crystal  symmetry  system  method  result  expt.
Ge2 Ru1  #123  in the unit cell of RuSi2  PBEsol  C33 528.3 GPa; C44 32.90 GPa; Poisson's ratio (Voigt–Reuss–Hill average) 0.365; aggregate compressional wave velocity VP 6.085 km s⁻¹; transverse elastic wave velocity in the polycrystal 2.806 km s⁻¹; elastic Debye temperature θD 388.5 K  -
BeCdGeO4  I-4  -  r2SCAN  elastic Debye temperature θD 446.1 K  -
Br3 C1 F3 Si1  #12  in the unit cell of CCl3F3Si  HSE06+D3  computed direct gap Eg,dir 5.846 eV; harmonic average of the effective mass of holes over crystal directions 1.576 m_0  -
C4H4N8  P21/c  at 1 GPa  HSE06+D3  lattice constant a 7.326 Å; b lattice parameter 5.203 Å; lattice constant c 9.177 Å; density ρ 1.731 g/cc; mean distance to the closest neighbouring atom 1.182 Å; shortest H–neighbor distance in the first coordination shell 1.073 Å  C4H4N8 (P21/c): a = 7.488, b = 5.266 Å (single crystal, 93 K, single-crystal X-ray diffraction, on the paper's own axes)